Computed values

DFT (LDA) predicts that germanium dioxide (GeO2) (I41/amd) has a volume per atom of 10.5 A^3/atom. In experiments on GeO2 (P42/mnm), the volume is 9.23 Å³/atom (diffraction).
DFT-PBEsol predicts that Ta2O4S (C2/m) (at 6 GPa) has a volume per atom of 19.9 A^3/atom.
GFN1-xTB (tight binding) gives Al6P5As (P-4m2) (at 4 GPa) a volume per atom of 20.4 A^3/atom.
PET-OMAD-S (machine-learned potential) predicts that SrBi (Cmcm) (at 1.5 GPa) has a volume per atom of 34.1 A^3/atom.
SCAN predicts that alpha-zirconium has a volume per atom of 23.3 A^3/atom. In the lab, it shows a volume of 23.28 Å³/atom (diffraction).
revPBE gives CsLiTaNbO6 (R3m) a volume per atom of 14.7 A^3/atom.
SevenNet-0 (machine-learned potential) gives Co2NiPt (I4/mmm) a volume per atom of 12.2 A^3/atom.
DFT (r2SCAN) predicts that silver tantalate (AgTaO3) (R-3c) has a volume per atom of 12.2 A^3/atom. Measurements on AgTaO3 (R3c) find a volume of 12.10 Å³/atom (diffraction).